Simulation summary

With r2SCAN+SOC, we obtain for PbS₂ (No. 140) a V/N of 23.8 A^3/atom. With HSE06, we obtain for Ba3Sr3S2Se4 (Cm) a Ba₃SSe₂–Sr₃SSe₂ mixing energy (P3̄m1 endmembers as reference) of 20.19 meV atom⁻¹. With PBEsol, we obtain for ZrTi₃S₈ (No. 166) (3 GPa) (remark: without LO-TO splitting) a highest phonon wavenumber at q = 0 (without LO–TO splitting) of 386 cm-1. With rVV10, we obtain for ZrSeS (No. 10) a lowest optical-branch frequency at the BZ center (negative for an imaginary mode) of 62.86 cm-1. With r2SCAN, we obtain for Mg₃BeSe₄ (No. 215) an E_f of -1.29 eV/atom. Calculations on NbW₂C₂ (No. 166) with r2SCAN yield a lowest optical-branch frequency at the BZ center (negative for an imaginary mode) of 87.80 cm-1. Calculations on Si₃GeSn₂ (No. 119) with HSE06 yield a theoretical VBM–CBM gap of 0.86 eV. Calculations on CdHg₃Te₄ (No. 38) with PBEsol+D3 yield a lowest optical-branch frequency at the BZ center (negative for an imaginary mode) of 16.26 cm-1. With PBEsol, we obtain for AlN (No. 136) (6 GPa) a theoretical VBM–CBM gap of 3.93 eV. Measurements on AlN (wurtzite, P63mc) at ambient pressure find a band gap of 6.23 eV (direct). With PBEsol, we obtain for GaGeIO6 (P312) (on the lattice of GaPbIO6) a lowest optical-branch frequency at the BZ center (negative for an imaginary mode) of -155.3 cm-1, a relative permittivity εr (electronic contribution, averaged over directions) of 5.169 and a long-wavelength refractive index n∞ averaged over polarisation directions of 2.273. Calculations on RbAlPH (No. 186) (under biaxial strain of -3% in the (0001) plane) with HSE06 yield a lowest optical-branch frequency at the BZ center (negative for an imaginary mode) of 62.18 cm-1. With r2SCAN, we obtain for Au2ZnSiS4 (Pmn21) (-2.4% biaxial strain in the (001) plane) (remark: without LO-TO splitting) a highest phonon wavenumber at q = 0 (without LO–TO splitting) of 521 cm-1. With PBEsol, we obtain for Cr₅Ta (No. 191) (remark: without LO-TO splitting) a highest phonon wavenumber at q = 0 (without LO–TO splitting) of 414 cm-1. Calculations on SrPt₃P (No. 107) with PBEsol yield a bulk modulus B of 154 GPa. With PBEsol, we obtain for Zr2Nb2CN3 (Cmmm) (remark: without LO-TO splitting) a highest phonon wavenumber at q = 0 (without LO–TO splitting) of 665 cm-1. With HSE12, we obtain for Mg2SiSe4 (Fd-3m) a theoretical smallest direct gap of 1.231 eV. With rev-vdW-DF2, we obtain for Sb2S2Te (R-3m) (-1.5% biaxial strain in the (0001) plane) an energy relative to the unstrained structure of 3.625 meV atom⁻¹ and an average in-plane stress (σxx + σyy)/2 (tensile > 0) of -1.362 GPa. Calculations on Cr₂Ni₃Pt₃ (No. 69) with HSE06 (remark: doubtful: the cell isn't fully relaxed) yield a DOS near EF (about ±0.4 eV) of 0.421 states/eV per atom, a spin polarization P close to the Fermi level of 29.75 %, an isotropic shear modulus μ (Hill approximation) of 64.86 GPa, an E_Hill of 171.2 GPa, an ω_max(Γ) of the simulation cell of 263.0 cm-1 and a largest atomic spin magnetic moment of 3.600 μB. With PBEsol+SOC, we obtain for ScPdCoGa (No. 216) (remark: not the ground state) a magnetic moment of 0.22 μB/atom. With TM, we obtain for GaAsO₃ (No. 160) (remark: doubtful: the cell isn't fully relaxed) a CBM effective mass of 0.37 m_e. Calculations on ScGaAl2N4 (Pmm2) with optB88-vdW yield an E_f of -1.57 eV/atom. Calculations on B-type Y₂O₃ with DD-RSH-CAM yield a theoretical VBM–CBM gap of 7.08 eV. When Y2O3 (cubic bixbyite, Ia-3) is measured, the optical gap is 5.71 eV (powder, diffuse reflectance). With PBEsol, we obtain for SrMgTe₂ (No. 166) (remark: without LO-TO splitting) a highest phonon wavenumber at q = 0 (without LO–TO splitting) of 218 cm-1. With r2SCAN, we obtain for SiGe (No. 51) a V/N of 21.3 A^3/atom.